{"compound": "platinum(IV) selenide (PtSe2)", "space_group": "Pnnm", "method": "MS0", "atomic volume [Å^3/atom]": 21, "experiment": "PtSe2 (P-3m1): volume = 20.18 Å³/atom (diffraction)"}
{"compound": "rhombohedral C3S", "system": "(10-10) in-plane biaxial strain of -2.4%", "method": "DFT-r2SCAN", "atomic volume [Å^3/atom]": 13, "experiment": "unstrained Ca3SiO5 (R3m): volume = 13.10 Å³/atom (diffraction)"}
{"compound": "W2HfTa3", "space_group": "P4/mmm", "method": "DFT-HSE06", "calculated E_gap [eV]": 0.0}
{"compound": "AlGaNAs", "space_group": "Cc", "method": "TM", "atomic volume [Å^3/atom]": 16}